First-principles data

Nb3Te4 in P6_3/m
functional: vdW-DF
cell volume per atom: 28 Å³ per atom
experiment: volume = 25.69 Å³/atom (diffraction)

GeSiO4 in Imm2
functional: SevenNet-0+D3(BJ) (machine-learned potential)
cell volume per atom: 19 Å³ per atom

AgFeNiAl in F-43m
functional: PET-OMat-S (machine-learned potential)
cell volume per atom: 14 Å³ per atom

zinc-blende CdSe in F-43m, +0.5% uniaxial strain along [110]
functional: MACE-MPA-0 (machine-learned potential)
cell volume per atom: 30 Å³ per atom
experiment: unstrained CdSe (P63mc): volume = 28.05 Å³/atom (diffraction)